First-principles data

When hexagonal WSi2 (ε_[1-100] = +1.6%, uniaxial) is calculated with mBJ (remark: doubtful: the gap is so narrow that the bands may be crossed or inverted), the calculated energy gap is 0.06 eV. In the lab, WSi2 (hexagonal, P6222) shows a band gap of 0.4 eV (film, resistivity vs temperature).

When Ru3Cu2Al5 in P2/m, monoclinic is calculated with DFT-PBEsol, the calculated energy gap is 0.00 eV.

We ran HSE06+D3 on C5H9F4Hg2NO2 in P1, triclinic and found that its calculated energy gap is 4.03 eV.

We ran DFT-PBEsol on C15 TiCr2 and found that its calculated energy gap is 0.00 eV.

We ran DFT-HSE06 on Y6As2P3Te in C2/m, monoclinic and found that its calculated energy gap is 0.00 eV.

When Ag2CdSnS4 in Ama2, orthorhombic (with the lattice vectors of Ag2ZnSnS4) is calculated with DFT-HSE06, the calculated energy gap is 1.20 eV.

We ran DFT-HSE06 on Ba3Fe2GeO9 in P-3m1, trigonal (with the lattice vectors of Ba3Fe2SnO9) and found that its calculated energy gap is 0.00 eV.

When Be2Mg3Se2Te3 in R3m (+2% biaxial strain in the (0001) plane) is calculated with DFT-HSE06, the calculated energy gap is 2.33 eV.

When C5H5N3O in P-1, triclinic (under an applied pressure of 4 GPa) is calculated with mBJ, the calculated energy gap is 3.14 eV.

We ran DFT (LDA) on Mg4Ge3Se5Te2 in R3m (-3% biaxial strain in the (0001) plane, other dimensions held) and found that its calculated energy gap is 0.40 eV.

When CuZrN2 in P3m1, trigonal is calculated with BLYP, the calculated energy gap is 0.00 eV.

When ordered VNbS2.5Se1.5 in Pm, monoclinic (non-spin-polarized) is calculated with HSE06+D3(BJ), the calculated energy gap is 0.00 eV.

When MnS2 in P-3m1, trigonal (+2.4% equibiaxial strain in (0001)) is calculated with DFT-HSE06, the calculated energy gap is 0.00 eV. In the lab, unstrained MnS2 (Pa-3) shows a band gap of 2.0 eV (approximate value quoted from Zhou et al.).

When In4SiO8 in C2/m, monoclinic is calculated with DFT-HSE06, the calculated energy gap is 2.79 eV.

We ran DFT-HSE06 on Cs2Rb2KCuSb2 in R-3m, rhombohedral (+2% equibiaxial strain in (10-10)) and found that its calculated energy gap is 1.20 eV.

We ran rSCAN on La2GeCl2 in R-3m, rhombohedral (+2.4% equibiaxial strain in (0001), other strain components zero) and found that its calculated energy gap is 0.78 eV.

We ran r2SCANh on SrTe3 in P-42_1m, tetragonal and found that its calculated energy gap is 1.33 eV.

We ran GW (G0W0 from HSE06) on Li2CdTe2 in P2_1/m, monoclinic (under an applied pressure of 1.5 GPa) and found that its calculated energy gap is 2.03 eV.

We ran TPSS on BaAgAlF6 in P312, trigonal and found that its calculated energy gap is 3.32 eV.

We ran DFT-r2SCAN on CoAlSn in Pnma, orthorhombic and found that its calculated energy gap is 0.00 eV.

We ran B3PW91 on GeSe2 in I-42d, tetragonal (with the lattice vectors of GeS2) and found that its calculated energy gap is 2.64 eV. Experimentally, unstrained GeSe2 (amorphous) has an optical gap of 2.2 eV (optical absorption).

When SrO in P6_3/mmc, hexagonal (-2% equibiaxial strain in (11-20)) is calculated with DD-r2SCANH, the calculated energy gap is 5.46 eV. When unstrained SrO (Fm-3m) is measured, the band gap is 5.8 eV.

When La4NiO8 in Cmmm, orthorhombic is calculated with DD-r2SCANH, the calculated energy gap is 2.62 eV.

We ran r2SCAN+rVV10 on ordered Hf0.6Zr0.4Se1.4Te0.6 in P3m1, trigonal and found that its calculated energy gap is 0.00 eV.

When Nb5CuAl4 in P4/mmm, tetragonal (+1.6% equibiaxial strain in (110), other strain components zero) is calculated with optPBE-vdW, the calculated energy gap is 0.00 eV.

When Pd7AuIn4 in P-6m2, hexagonal is calculated with vdW-DF3-opt1, the calculated energy gap is 0.00 eV.

We ran HSEsol on LaZr in Pm-3m, cubic (with the lattice vectors of LaIn) and found that its calculated energy gap is 0.00 eV.

We ran DFT-r2SCAN on SrN6 in P2_1/m, monoclinic (+1.5% strain along the [100] axis, no transverse cell relaxation) and found that its calculated energy gap is 4.30 eV.

We ran HISS on FePdS2 in P-6m2, hexagonal (under an applied pressure of 8 GPa) and found that its calculated energy gap is 0.00 eV.

When Ag15P4S16Cl3 in I-43d, cubic (+1.5% equibiaxial strain in (110)) is calculated with r2SCANh, the calculated energy gap is 2.35 eV.

We ran M06-SX on HNiOCl in Cm, monoclinic (ferromagnetic alignment) and found that its calculated energy gap is 5.14 eV.

When Ruddlesden–Popper Sr3V2O7 in I4/mmm, tetragonal is calculated with PBEsol+DMFT, the calculated energy gap is 0.00 eV.